Simulation summary

According to DFT (r2SCAN), the Ge_Ga defect (12-fold site) in tetragonal HfIrGa₅ intermetallic (P4/mmm, #123) (x_Ge = 5%) has a unit cell dimension a of 4.240 Å, a lattice parameter c of 6.585 Å, a ⟨d⟩ from the doped site to its 12 NNs of 2.921 Å and a relative change in volume per atom of 0.346 %.
At the DFT (r2SCAN) level, monoclinic Al₇PAs₆ (Cm, #8) shows a unit cell dimension a of 13.24 Å, a b-axis length of 3.997 Å and a lattice parameter c of 11.98 Å.
According to DFT (r2SCAN), Hf3SiN (Cmcm) has a unit cell dimension a of 3.397 Å, a b-axis length of 11.00 Å, a lattice parameter c of 8.464 Å, a crystallographic density D_x of 12.13 g/cm³, a mean nearest-neighbour (NN) spacing of 2.332 Å and a minimum distance between any two atoms of 2.209 Å.
According to DFT (r2SCAN), Sn2Ge11Si3 (Pm) has a unit cell dimension a of 7.051 Å, a b-axis length of 4.060 Å and a lattice parameter c of 13.45 Å.
At the r²SCAN+D3(BJ) level, the Br_Se defect (site 3 of 3) in trigonal ordered InSe₀.₇₅S₀.₂₅ (P3m1, #156) (x_Br = 8.33%) shows a unit cell dimension a of 3.997 Å, a lattice parameter c of 16.72 Å, a ⟨d⟩ from the doped site to its 3 NNs of 2.872 Å and a relative change in volume per atom of 0.497 %.
According to hybrid DFT (HSE06), tetragonal Zr₃SiO₈ (I4̄2m, #121) has a unit cell dimension a of 4.952 Å and a lattice parameter c of 10.42 Å.
According to hybrid DFT (HSE06), Ge substituting for Au in AuPO4 (C2/c) (1 in 6) has a unit cell dimension a of 7.775 Å, a b-axis length of 5.878 Å, a lattice parameter c of 7.701 Å, a ⟨d⟩ from the doped site to its 4 NNs of 1.784 Å and a relative change in volume per atom of -1.214 %.
At the DFT (r2SCAN) level, orthorhombic Ba₂YPd₃Sb₄ (barium yttrium palladium antimonide) (C222, #21) shows a unit cell dimension a of 6.720 Å, a b-axis length of 6.728 Å and a lattice parameter c of 11.80 Å.
According to r²SCAN+rVV10, the Al_Ge defect (site 1 of 2) in rhombohedral ScGe₂BiTe₅ (R3m, #160) (x_Al = 25%) has a unit cell dimension a of 4.162 Å, a lattice parameter c of 54.02 Å, a ⟨d⟩ from the doped site to its 3 NNs of 2.734 Å and a relative change in volume per atom of -1.332 %.
At the DFT (r2SCAN) level, monoclinic YPt₂In intermetallic (P2₁/m, #11) shows a unit cell dimension a of 5.680 Å, a b-axis length of 4.333 Å, a lattice parameter c of 6.985 Å, a crystallographic density D_x of 12.21 g/cm³, a mean nearest-neighbour (NN) spacing of 2.821 Å and an interaxial angle β in the conventional cell of 110.0 deg.
At the DFT (r2SCAN) level, the Cr_Co defect in rhombohedral CoPtF₆ (cobalt platinum fluoride) (R3̄, #148) (1/4 substitution) shows a unit cell dimension a of 4.978 Å, a lattice parameter c of 13.69 Å, a ⟨d⟩ from the doped site to its 6 NNs of 1.911 Å and a relative change in volume per atom of -0.129 %.
According to DFT (r2SCAN), the Pb_Ga defect in rhombohedral CdGaSbS (R3m, #160) (1/7 substitution) has a unit cell dimension a of 4.293 Å, a lattice parameter c of 21.04 Å, a ⟨d⟩ from the doped site to its 4 NNs of 2.847 Å and a relative change in volume per atom of 3.150 %.
At the DFT (r2SCAN) level, the Co_Ir defect in trigonal Mg₃Y₃Ir₂Al intermetallic (P31m, #157) (1/6 substitution) shows a unit cell dimension a of 7.284 Å, a lattice parameter c of 4.177 Å, a ⟨d⟩ from the doped site to its 9 NNs of 2.932 Å and a relative change in volume per atom of -0.295 %.
According to DFT-PBEsol, monoclinic Co₂Pt₂Rh₃ intermetallic (Cm, #8) has a unit cell dimension a of 4.627 Å, a b-axis length of 2.669 Å, a lattice parameter c of 15.11 Å, a crystallographic density D_x of 14.61 g/cm³, a mean nearest-neighbour (NN) spacing of 2.588 Å and an average distance d_avg from Rh to the 12 nearest atoms of 2.662 Å.
At the hybrid DFT (HSE06) level, rhombohedral B₄PAsSb₂ (R3m, #160) shows a unit cell dimension a of 6.061 Å, a b-axis length of 3.499 Å, a lattice parameter c of 11.64 Å, a crystallographic density D_x of 5.364 g/cm³, a mean nearest-neighbour (NN) spacing of 2.070 Å and an average distance d_avg from Sb to the 4 nearest atoms of 2.208 Å.
At the DFT (r2SCAN) level, the Ti_Sc defect (site 2 of 2) in orthorhombic ordered Sc₀.₇₅Al₀.₂₅N (Pmmm, #47) (1/12 substitution) shows a unit cell dimension a of 3.082 Å, a b-axis length of 4.426 Å, a lattice parameter c of 6.166 Å, a ⟨d⟩ from the doped site to its 6 NNs of 2.126 Å and a relative change in volume per atom of -1.504 %.
At the DFT-PBEsol level, As substituting for O (site 3 of 5) in K2MgH4Cr2O10 (P-1) (1 in 20) shows a unit cell dimension a of 5.694 Å, a b-axis length of 6.527 Å, a lattice parameter c of 7.562 Å, a ⟨d⟩ from the doped site to its 3 NNs of 2.180 Å and a relative change in volume per atom of 5.016 %.
According to DFT (r2SCAN), tetragonal ordered Cd₀.₅Hg₀.₅S (I4̄2d, #122) has a unit cell dimension a of 5.900 Å and a lattice parameter c of 11.82 Å.
At the DFT (r2SCAN) level, the Ir_Zn defect in zinc-blende ZnS (1/16 substitution) shows a unit cell dimension a of 5.389 Å, a ⟨d⟩ from the doped site to its 4 NNs of 2.359 Å and a relative change in volume per atom of 0.247 %.
According to DFT (r2SCAN), orthorhombic W₂CoPt₄Cu intermetallic (Pmmm, #47) has a unit cell dimension a of 3.839 Å, a b-axis length of 3.843 Å and a lattice parameter c of 7.821 Å.
At the DFT (r2SCAN) level, rhombohedral Mg₇Sc₇P₂Se₁₂ (R3, #146) (dopants on nearby sites) shows a unit cell dimension a of 9.989 Å, a lattice parameter c of 19.91 Å and a shortest P–P distance of 3.373 Å.
According to hybrid DFT (HSE06), orthorhombic Tl₂Au₄S₃ (thallium gold sulfide) (Pmmn, #59) has a unit cell dimension a of 7.615 Å, a b-axis length of 12.56 Å and a lattice parameter c of 4.849 Å. As measured, it has a = 7.507, b = 11.918, c = 4.688 Å (diffraction, on the paper's own axes).
At the r²SCAN+rVV10 level, V substituting for Ta (site 1 of 2) in Ta2WMoS8 (P3m1) (1 in 6) shows a unit cell dimension a of 3.240 Å, a lattice parameter c of 24.74 Å, a ⟨d⟩ from the doped site to its 6 NNs of 2.404 Å and a relative change in volume per atom of -0.346 %.
According to DFT (r2SCAN), the F_N defect in hexagonal NbMoN₂ (niobium molybdenum nitride) (P6₃/mmc, #194) (x_F = 25%) has a unit cell dimension a of 2.892 Å and a relative change in volume per atom of 18.38 %.